crystal, symmetry, case, theory, remark, result, experiment
BeCdGe2As4, I-42m, -, PET-MAD-S 1.6 (machine-learned potential), -, "elastic stiffness constant C44 47.55 GPa; Poisson's ratio (Voigt–Reuss–Hill average) 0.264; speed of sound (longitudinal, polycrystalline) 4.656 km/s; transverse sound velocity vt of the polycrystalline aggregate 2.638 km/s; ΘD (elastic) 309.4 K", -
tetragonal cadmium germanium phosphide, P-4m2, -, r2SCAN0, doubtful, computed min. direct gap 1.271 eV, CdGeP2 (I-42d): band gap = 1.8 eV
monoclinic C20H8S2, P2_1/c, at 2 GPa, PBEsol+D3(BJ), -, computed bandgap energy 1.9 eV, -
orthorhombic Cu4Y3Ge4, Immm, -, DFT-r2SCAN, -, atomic volume 18 Å3/atom, -
monoclinic Pt4Pd, C2/m, at 8 GPa, PET-OMat-S (machine-learned potential), -, atomic volume 15 Å3/atom, -
trigonal Zr3S4Te2, P3m1, at 6 GPa, r2SCAN+D3(BJ), -, (V − V0)/V0 -11.73 %, -
orthorhombic Cu3Ag, Pmmn, -, MS-B86bl, doubtful: it includes the strain energy of another functional's geometry, formation energy from the elements 0.1 eV per atom, -
monoclinic TaLaMg2O6, C2/m, -, DFT-PBEsol, doubtful, reciprocal of the direction-averaged inverse hole effective mass 1.667 m₀, -